r2SCAN+rVV10 run on HgC3NH10I3 [P21/c], neutral iodine-site vacancy finished: change of the net moment by a vacancy = 1 μB
the study of a defect (r2SCAN, against HSE06's band edges) run on bismuth tantalum oxide BiTaO4 [Pnna], antimony replacing bismuth finished: defect's formation energy in mid-gap, under the growth that favours it = -0.16 eV
r2SCAN run on Ag2HgGeS4 [I-42m] finished: volume = 23 Å³ per atom
HSE06 run on Ag16TiGe7O24 [P1] finished: volume = 15 Å³ per atom
r2SCAN run on Li4Sn2Si3O12 [R-3c] finished: volume = 12 Å³ per atom
r2SCAN run on Ba3GeO5 [I4/mcm] finished: bulk modulus = 78 GPa
r2SCAN run on zinc zirconium nitride ZnZrN2 [I-42d] finished: volume = 14 Å³ per atom
r2SCAN+rVV10 run on ordered Ga0.5Al0.5Bi [I-42d] (remark: 69% if the elements aren't told apart) finished: share of the equilibrium shape on its main form of face = 54 %
r2SCAN+D4 run on ZrNb2Te6 [C2/m] finished: density = 6.75 g/cm³, energy above competing phases = 58 meV/atom, states at Fermi level = 0.24 per eV per atom
HSE06 run on cubic perovskite SrGeO3 finished: net moment = 0.0 μB per atom
r2SCAN+rVV10 run on scandium hafnium nitride Sc3Hf4N8 [C2/m] finished: energy of formation = -2.0 eV per atom
r2SCAN run on indium aluminum phosphide InAl2P3 [Imm2], (011) slab (remark: may be polar) finished: surface energy = 1.2 J/m²
r2SCAN+rVV10 run on barium copper selenide BaCu3Se3 [C2/m] finished: shear modulus = 19 GPa, Young's modulus = 51 GPa
RPBE run on NbAl2 intermetallic [P63/mmc], (11-20) slab finished: adsorption energy of H by RPBE = -0.42 eV, adsorption energy of S by RPBE = -2.17 eV, adsorption energy of H less that of S by RPBE = 1.75 eV
r2SCAN run on La3ZnO [Imma], (101) surface (remark: on the LaZn side of (101)) finished: barrier to splitting gaseous N2 in r2SCAN = 0.00 eV
r2SCAN run on M-LiTa3O8, neutral oxygen-site vacancy, in the oxygen-rich limit finished: defect formation energy = 6.1 eV
r2SCAN run on Rb2Sc2B2TeO10 [P21/c] finished: energy of formation = -2.5 eV per atom
r2SCAN+rVV10 run on sodium tin selenide Na2SnSe3 [P21/c], (110) slab finished: surface energy = 0.3 J/m²
HSE06 with spin-orbit coupling where it matters, over all directions run on Mg2AsN3 [Cmc21] finished: mean electron mass = 0.30 electron masses
r2SCAN+rVV10 run on spinel Y2CdSe4 finished: density = 5.05 g/cm³, energy above competing phases = 3 meV/atom, cohesive energy = 4.74 eV/atom
r2SCAN, against HSE06's band edges run on baddeleyite-type HfO2, lutetium replacing hafnium finished: defect's acceptor level, above the valence-band top = 0.79 eV, defect's deepest level, from the nearer band edge = 0.79 eV
HSE06 run on CuGaTeSe [Cc] finished: calculated least direct gap = 1.29 eV, calculated band gap with spin-orbit coupling = 1.15 eV [experimental value: CuGaTeSe (I-42d): band gap 1.4 eV (film, optical transmittance and reflectance), band gap 1.5 eV (film, optical transmittance and reflectance)]
r2SCAN run on barium lanthanum oxide Ba2La2O5 [Pnma], (141) slab finished: surface energy = 0.7 J/m²
r2SCAN run on ordered Mg0.75Zn0.25S [I-42m] finished: electrons' distance to the next band at their edge = 0.39 eV, holes' least distance to the next band, among the states near their edge = 0.00 eV, hole mass in the lightest direction = 1.37 mₑ, hole mass in the heaviest direction = 1.39 mₑ, distance from the holes' edge to the other spin's = 0.00 eV, holes' distance to the next band at their edge = 0.00 eV
r2SCANh run on Sr3MgZr4(AsO4)8 [Cm] finished: energy of formation = -2.3 eV per atom
r2SCANh run on zinc manganese aluminum oxide Zn8MnAl15O32 [C2/m] (remark: the magnetic order is undecided) finished: largest atomic moment = 3.34 μB, magnetisation = 0.09 T
r2SCAN run on ordered NiGe0.125Si0.875 [P-1] finished: shear modulus = 87 GPa, Young's modulus = 224 GPa
DD-r2SCANH with spin-orbit coupling run on NaTa3O8 [P21/m] finished: excess of the least direct gap over the band gap by DD-r2SCANH = 0.03 eV
r2SCAN+rVV10 run on strontium zinc arsenide SrZn2As2 [P-3m1] finished: density = 5.55 g/cm³, energy above competing phases = -91 meV/atom, cohesive energy = 3.09 eV/atom
r2SCAN run on AuSn3Se2 [P4/nmm] finished: volume = 29 Å³ per atom
r2SCAN run on Tl2Ba2Ca3Cu4O12 (Tl-2234) finished: shear modulus = 58 GPa, Young's modulus = 146 GPa
HSE06 run on magnesium gallium oxide Mg3Ga2O6 [Pmc21] finished: calculated band gap = 4.8 eV